First-principles data

Sr3Sn2VO9 in C2/m was studied in r²SCAN+U (remark: has imaginary modes; without LO-TO splitting), where its highest-frequency Γ mode without LO–TO splitting equals 831 1/cm.

Within r²SCAN+rVV10, In2Sn2Se5 in C2/m (remark: without LO-TO splitting) is found to have a highest-frequency Γ mode without LO–TO splitting of 234 1/cm.

NaLi2AsO4 in Pmn21 was studied in r2SCAN (remark: without LO-TO splitting), where its highest-frequency Γ mode without LO–TO splitting equals 856 1/cm.

Within r²SCAN+U, K2CrOF5 in Cmcm (remark: without LO-TO splitting) is found to have a highest-frequency Γ mode without LO–TO splitting of 997 1/cm.

Within r²SCAN+U+rVV10, Cs4Mn3Cl10 in I4/mmm (remark: without LO-TO splitting) is found to have a highest-frequency Γ mode without LO–TO splitting of 252 1/cm.

Within r²SCAN+rVV10, BaS2 in Immm (remark: without LO-TO splitting) is found to have a highest-frequency Γ mode without LO–TO splitting of 485 1/cm. Experiment gives BaS2 (C2/c) a highest zone-centre phonon of 474 cm⁻¹ (nanostructure, Raman).

Within r²SCAN+rVV10, Ti2Se9 in P-1 (remark: without LO-TO splitting) is found to have a highest-frequency Γ mode without LO–TO splitting of 355 1/cm.

Within r2SCAN, PbIn2S4 in Pnma (remark: without LO-TO splitting) is found to have a highest-frequency Γ mode without LO–TO splitting of 328 1/cm.

Within r²SCAN+rVV10, ordered Hf0.5Ti0.5Se2 in P2/m (remark: has imaginary modes; without LO-TO splitting) is found to have a highest-frequency Γ mode without LO–TO splitting of 275 1/cm.

MnF2 in Pbcn was studied in r²SCAN+U (remark: without LO-TO splitting), where its highest-frequency Γ mode without LO–TO splitting equals 473 1/cm. Experiment gives MnF2 (rutile, antiferromagnetic, P42/mnm) a highest zone-centre phonon of 480.5 cm⁻¹ (5 K, Raman scattering).

Within r²SCAN+rVV10, Y2Bi4S9 in P-3c1 (remark: without LO-TO splitting) is found to have a highest-frequency Γ mode without LO–TO splitting of 320 1/cm.

Within r2SCAN, Nb6AlTe in Pm-3 (remark: without LO-TO splitting) is found to have a highest-frequency Γ mode without LO–TO splitting of 284 1/cm.

Within r2SCAN, La3InO6 in Cmc21 (remark: without LO-TO splitting) is found to have a highest-frequency Γ mode without LO–TO splitting of 583 1/cm.

IrSiSe in P21/c was studied in r2SCAN (remark: without LO-TO splitting), where its highest-frequency Γ mode without LO–TO splitting equals 510 1/cm.

Within r²SCAN+rVV10, VMo2Se2S4 in P3m1 (remark: has imaginary modes; without LO-TO splitting) is found to have a highest-frequency Γ mode without LO–TO splitting of 465 1/cm.

AgScO2 in P63/mmc was studied in r2SCAN (remark: without LO-TO splitting), where its highest-frequency Γ mode without LO–TO splitting equals 674 1/cm.

CrHfNbO6 in P42nm was studied in r²SCAN+U (remark: without LO-TO splitting), where its highest-frequency Γ mode without LO–TO splitting equals 818 1/cm.

Within r²SCAN+rVV10, BiNbF10 in P-1 (remark: without LO-TO splitting) is found to have a highest-frequency Γ mode without LO–TO splitting of 755 1/cm.

Ba10MnRu4O20 in I4/mmm was studied in r²SCAN+U (remark: without LO-TO splitting), where its highest-frequency Γ mode without LO–TO splitting equals 555 1/cm.

NaPb2AcSe4 in I4/mmm was studied in r²SCAN+rVV10 (remark: without LO-TO splitting), where its highest-frequency Γ mode without LO–TO splitting equals 155 1/cm.

Within r2SCAN, SrTeO4 in Pbcn (remark: without LO-TO splitting) is found to have a highest-frequency Γ mode without LO–TO splitting of 789 1/cm.

Ca4GdO(BO3)3 in Cm was studied in r2SCAN (remark: without LO-TO splitting), where its highest-frequency Γ mode without LO–TO splitting equals 1352 1/cm.

Within r2SCAN, L12 FeNi3 in Pm-3m (remark: without LO-TO splitting) is found to have a highest-frequency Γ mode without LO–TO splitting of 291 1/cm.

YbCd in Pm-3m was studied in r2SCAN (remark: without LO-TO splitting), where its highest-frequency Γ mode without LO–TO splitting equals 107 1/cm.

K2MgB4N4H20 in I41/a was studied in r2SCAN (remark: has imaginary modes; without LO-TO splitting), where its highest-frequency Γ mode without LO–TO splitting equals 3498 1/cm.

Within r2SCAN, Cu(PF6)F in Imma (remark: without LO-TO splitting) is found to have a highest-frequency Γ mode without LO–TO splitting of 945 1/cm.

Zr3Pd4Bi2Sb2 in I-42m was studied in r2SCAN (remark: without LO-TO splitting), where its highest-frequency Γ mode without LO–TO splitting equals 208 1/cm.

Within r2SCAN, ZnMnScS4 in Imma (remark: without LO-TO splitting) is found to have a highest-frequency Γ mode without LO–TO splitting of 377 1/cm.

GaGeSe in R-3m was studied in r²SCAN+rVV10 (remark: without LO-TO splitting), where its highest-frequency Γ mode without LO–TO splitting equals 308 1/cm.

Within r2SCAN, TaO2 in I41/a (remark: without LO-TO splitting) is found to have a highest-frequency Γ mode without LO–TO splitting of 790 1/cm.

Within r²SCAN+rVV10, AgInGeTe4 in I-4 (remark: without LO-TO splitting) is found to have a highest-frequency Γ mode without LO–TO splitting of 229 1/cm.

tetragonal double perovskite Ba2HoTaO6 was studied in r2SCAN (remark: without LO-TO splitting), where its highest-frequency Γ mode without LO–TO splitting equals 821 1/cm.